Compound, Space group, Case, Functional, Remark, Result, observed
SnSi5, P3m1, -, PET-OMAD-S (machine-learned potential), -, shear modulus (Hill average) 37.98 GPa; Young's modulus (Hill average) 97.59 GPa; elastic constant C11 132.4 GPa; elastic constant C12 49.38 GPa; elastic constant C13 42.80 GPa; elastic constant C33 145.4 GPa, -
ordered BaAl0.5Ga1.5Te4, P-42m, -, N12, -, formation energy -0.77 eV/atom, -
Li2TlGaS4, I-4, on the lattice of Li2TlGaSe4, optB88-vdW, -, computed smallest direct gap 1.483 eV, -
BeZn3Te4, P-43m, +3% biaxial strain in the (001) plane, r²SCAN, without LO-TO splitting, highest zone-center phonon 391 cm-1, -
ordered In0.75Ga0.25Te0.25S0.75, Pm, +0.5% biaxial strain in the (001) plane, LDA, doubtful: it relaxed to a cell whose proportions differ from the given one's by over 8%, volume 23.7 Å³/atom, -
ZnPt2In, Pmm2, +0.5% biaxial strain in the (010) plane, HSE, -, "density of states within about 0.2 eV of the Fermi level 0.225 states/eV per atom; mean Fermi velocity 12.64 10⁵ m/s; energy relative to the unstrained cell 0.605 meV/atom; mean in-plane stress, positive in tension 1.302 GPa", -
ZnTe (zinc telluride), P6422, +1.5% uniaxial strain along [0001], LDA, without LO-TO splitting, highest zone-center phonon 202 cm-1, "unstrained ZnTe (zinc blende, F-43m): highest zone-centre phonon 177 cm⁻¹ (single crystal, 300 K, off-resonance Raman)"
alpha-bismuth triborate, -, -, r²SCAN, without LO-TO splitting, highest zone-center phonon 1460 cm-1, "highest zone-centre phonon 1484 cm⁻¹ (single crystal, 300 K, polarized infrared reflectivity)"
Ca2PdSn, P4/mmm, -, GGA-PBEsol, -, "resistivity times mean free path, ρλ (along c) 37.10 10⁻¹⁶ Ω m²; Poisson's ratio (Hill average) 0.284; longitudinal speed of sound in a polycrystal 3.964 km/s; transverse speed of sound in a polycrystal 2.178 km/s; elastic Debye temperature 250.9 K", -
AgGaC4P2N2, Cmm2, -, GGA-PBEsol, without LO-TO splitting, highest zone-center phonon 2237 cm-1, -
TiMn2Si, Fm-3m, -, mBEEF, doubtful, density of states within about 0.2 eV of the Fermi level 0.655 states/eV per atom; mean Fermi velocity 2.481 10⁵ m/s; spin polarisation near the Fermi level -99.03 %; largest spin moment on one atom 1.335 μB, -
ordered Cs1.5Li1.5Bi, R-3m, -, LDA, -, formation energy -0.49 eV/atom, -